With PBEsol+D3(BJ), we obtain for a substitutional bismuth impurity in t-Te (under +1.2% of biaxial strain in the (0001) plane, 1 in 27) a calculated highest occupied to lowest unoccupied eigenvalue gap of 0.000 eV.
With DFT (LDA), we obtain for a (11-20) slab of AgGaO2 [P3m1] (9.3 Å film) (remark: doubtful: the cells may differ in a second way, such as a distortion that only some of them made, so their differences needn't come from the stated change) a mean distance to the closest neighbouring atom of 1.946 Å, a vertical distance between the film's topmost and bottommost nuclei of 8.479 Å and a closest atom–atom distance of 1.783 Å.
With rev-vdW-DF2, we obtain for a rhenium substitutional on molybdenum (next to 5 S and 1 Se) in ordered W0.5Mo0.5S1.5Se0.5 [Cm] (1 in 4) a substitution energy E_sub of 1.9 eV.
Calculations on a (010) slab of CaHfPt2 [Amm2] (8.5 Å film) with DFT (LDA) yield a mean distance to the closest neighbouring atom of 2.690 Å, a vertical distance between the film's topmost and bottommost nuclei of 7.126 Å and a closest atom–atom distance of 2.607 Å.
Calculations on ordered Ge1.5Si1.5N4 [P-6] with HSE06@PBE yield a calculated width of the largest electronic gap close to EF of 4.766 eV and a calculated highest occupied to lowest unoccupied eigenvalue gap of 4.766 eV.
With DFT-PBEsol, we obtain for a (11-20) slab of ordered In0.25Ga0.25Al0.5P [P3m1] (3.9 Å film) an electron affinity of 3.8 eV.
Calculations on a (100) slab of ordered PbS0.8Se0.2 [Immm] (6.4 Å film) with PET-OMAD-S (machine-learned potential) yield an E_surf of 0.7 J/m².
With DFT-PBEsol, we obtain for a (001) slab of HfGe2 [Cmcm] (3.8 Å film) a work function Φ of 4.4 eV.
With revPBE, we obtain for a (100) slab of ordered Mg0.75Zn0.25O [I4/mmm] (10.7 Å film) (remark: doubtful: it includes the strain energy of another functional's geometry) an E_surf of 0.6 J/m².
Calculations on a (100) slab of ordered Ta0.5Nb0.5P [Imm2] (5.0 Å film) with DFT-r2SCAN yield a work function Φ of 4.6 eV.
With DFT-r2SCAN, we obtain for WTiO4 [Pmn2_1] a formation enthalpy of -2.7 eV/atom.
With DFT-PBEsol, we obtain for a (010) slab of ordered NbAs0.5P0.5 [Pc] (4.8 Å film) a work function Φ of 4.8 eV.
With DFT-PBE, we obtain for ordered Sn0.25Si0.75C [R3m] an effective mass of electrons of 0.31 m_0.
Calculations on neutral antisite scandium on the cobalt sublattice in ScZrCo4 [F-43m] (24-atom cell, from the pure elements) with DFT (LDA) (remark: doubtful: it includes the strain energy of another functional's geometry) yield a formation energy E_f of 1.1 eV.
With r2SCAN+D4, we obtain for a 2D sheet of rhombohedral Bi2Te3 (2 layers) an electron affinity of 4.4 eV. In experiments on Bi2Te3 (R-3m), the electron affinity is 5.2 eV.
With PBEsol+D3(BJ), we obtain for a neutral Na vacancy in rock-salt NaCl [Fm-3m] (54-atom cell) a calculated width of the largest electronic gap close to EF of 5.320 eV and a calculated highest occupied to lowest unoccupied eigenvalue gap of 0.000 eV. Experimentally, undoped NaCl (Fm-3m) has a band gap of 8.5 eV.
With DFT-PBE, we obtain for the (10-10) surface of Ti2CN [R-3m] (3.5 Å film) an electronic density of states near the Fermi level (within about 0.2 eV) of 0.388 states/eV per atom.
With DFT-r2SCAN, we obtain for CdInAlO4 [Imma] a calculated width of the largest electronic gap close to EF of 2.046 eV and a calculated highest occupied to lowest unoccupied eigenvalue gap of 2.046 eV.
With MACE-MPA-0 (machine-learned potential), we obtain for a (100) slab of Ca2CuO2Cl2 [I4/mmm] (7.6 Å film) an E_surf of 0.6 J/m².
With SevenNet-0 (machine-learned potential), we obtain for Al5GaP3As3 [P31m] a longitudinal sound velocity vl (polycrystalline) of 6.133 km/s, a polycrystalline shear wave velocity of 3.215 km/s and a θD from elastic constants of 380.9 K.
With SevenNet-0 (machine-learned potential), we obtain for a tin substitutional on copper in L12 AlCu3 [Pm-3m] (1 in 24) a substitution energy E_sub of 0.9 eV.
Calculations on the (100) surface of SrCuMnAs2 [I-4m2] (6.0 Å film) with DFT-PBEsol yield a calculated band-gap energy of 0.0 eV.
Calculations on ordered ZnSnAs0.5P1.5 [C2] with DFT-r2SCAN yield a calculated band-gap energy of 1.0 eV.
Calculations on CoCuSi2 [Pmc2_1] with WC (remark: doubtful: it includes the strain energy of another functional's geometry) yield a formation enthalpy of -0.3 eV/atom.